We ran r²SCAN on Co$_2$Y$_3$ [Cmmm] and found that its V/N is 23.5 A^3/atom. Experimentally, Co2Y3 (Pnnm) has a volume of 22.86 Å³/atom (diffraction).
We ran r²SCAN on Ba$_3$NaNd$_3$O$_{20}$Si$_6$ [Ama2] and found that its elastic stiffness constant C$_{11}$ is 175 GPa, its elastic stiffness constant C$_{12}$ is 70.9 GPa, its elastic stiffness constant C$_{13}$ is 54.6 GPa, its elastic stiffness constant C$_{22}$ is 147 GPa, its elastic stiffness constant C$_{23}$ is 59.5 GPa and its elastic stiffness constant C$_{33}$ is 144 GPa.